Computed values

When AgHF2 (space group P63/mmc) is calculated with r2SCAN, the formation energy is -1.40 eV per atom.
When LuCuSSe (space group C2/m) is calculated with PET-OMat-S+D3(BJ) (machine-learned potential), the formation energy is -1.32 eV per atom.
When Sn2ZnO2Cl2 (space group C2/m) is calculated with rev-vdW-DF2, the formation energy is -1.41 eV per atom.
When Sc2AlSe (space group R3m) is calculated with RPA@r2SCAN, the formation energy is -0.95 eV per atom.
When YHf4Ni5 (space group P4/mmm) is calculated with LDA (remark: doubtful: it includes the strain energy of another functional's geometry), the formation energy is -0.42 eV per atom.
We ran AM05 on MnFe3Se4 (space group P-42m) (remark: doubtful: it includes the strain energy of another functional's geometry) and found that its formation energy is -0.21 eV per atom.
When TiVHf2S8 (space group P-3m1) is calculated with r2SCAN (remark: doubtful: it includes the strain energy of another functional's geometry), the formation energy is -1.51 eV per atom.
We ran SevenNet-0 (machine-learned potential) on NbNi3 (space group P63/mmc) and found that its formation energy is -0.31 eV per atom. Measurements on NbNi3 (Pmmn) find a formation enthalpy of -130 kJ/mol (give or take 0.049, by calorimetry).